{"formula": "wurtzite cadmium(II) telluride", "sg": "P63mc, #186", "xc": "PBE", "calculated smallest direct gap [eV]": 0.615, "experimental value": "CdTe (P63mc): band gap 1.47 eV (film, UV-Vis absorption)"}
{"formula": "CaCo2As2", "case": "(101) film, about 11 Å thick (on the ordered crystal's own axes), with P for the outermost As", "xc": "PBE", "remark": "doubtful", "workfunction [eV]": 4.55}
{"formula": "Hf6S6SeTe5", "sg": "P31m, #157", "xc": "PBE+D3(BJ)", "heat of formation [eV atom⁻¹]": -1.27}
{"formula": "ordered PtSn0.5Si0.5", "sg": "Pmn21, #31", "xc": "PBEsol", "heat of formation [eV atom⁻¹]": -0.63}